{"formula": "(101) tetragonal Ti₄CuBi₂ surface", "sg": "I4/mcm", "case": "8.7 Å thick film", "xc": "GGA-PBEsol", "density of states within about 0.2 eV of the Fermi energy [states/eV per atom]": 1.410}
{"formula": "(112̄0) trigonal NaCuBrI surface", "sg": "P3m1", "case": "10.8 Å thick film", "xc": "r²SCAN", "VBM depth below vacuum [eV]": 4.6}
{"formula": "tetragonal Mg₃Ga₂Si₃N₈", "sg": "P4̄", "xc": "r²SCAN", "unit-cell edge length a [angstrom]": 4.513, "cell parameter along the c axis [angstrom]": 8.478}
{"formula": "tetragonal Ba₂GaNbO₆", "sg": "P4/mmm", "case": "neutral antisite niobium on the gallium sublattice, simulation box of 40 atoms", "xc": "r²SCAN", "average outward displacement of the defect's nearest neighbors [angstrom]": -0.043, "maximum host-atom displacement [angstrom]": 0.097}
{"formula": "(112̄0) hexagonal ZrPtGe surface", "sg": "P6₃mc", "case": "6.4 Å thick film", "xc": "HSE", "vacuum work function [eV]": 4.4}
{"formula": "(101̄1) rhombohedral Ti₆Ni₇ surface", "sg": "R3̄m", "case": "4.0 Å thick film", "xc": "HSE", "computed electronic band gap [eV]": 0.0}
{"formula": "C15 HfCo₂", "xc": "r²SCAN", "remark": "doubtful: two programs disagree under PBEsol", "spin polarization near the Fermi level [%]": -24.37}
{"formula": "(101) scheelite-type calcium molybdate surface", "sg": "I4₁/a", "case": "9.5 Å thick film", "xc": "HISS", "computed smallest direct gap [eV]": 6.124, "expt.": "bulk CaMoO4 (tetragonal scheelite, I41/a): band gap = 4.5 eV (single crystal, optical absorption)"}
{"formula": "TiWSi4", "sg": "C2/m", "case": "(100) surface, 13.6 Å film", "xc": "LDA (VWN)", "density of states within about 0.2 eV of the Fermi energy [states/eV per atom]": 0.540}
{"formula": "Bi2Si3O9", "sg": "P63/m", "case": "Br substituting for O (next to 2 Si), 1 in 18", "xc": "GGA-PBEsol", "unit-cell edge length a [angstrom]": 6.995, "cell parameter along the c axis [angstrom]": 9.652, "⟨d⟩ from the doped site to its 2 NNs [angstrom]": 2.345, "relative variation of the volume per atom [%]": 7.621}
{"formula": "(112̄0) rhombohedral TiNbMo₄Ru₂ surface", "sg": "R3̄m", "case": "11.0 Å thick film", "xc": "HSE", "computed electronic band gap [eV]": 0.0}
{"formula": "tetragonal YAu₂Si₂", "sg": "I4/mmm", "case": "neutral gold self-interstitial, simulation box of 25 atoms", "xc": "r²SCAN", "maximum host-atom displacement [angstrom]": 0.561}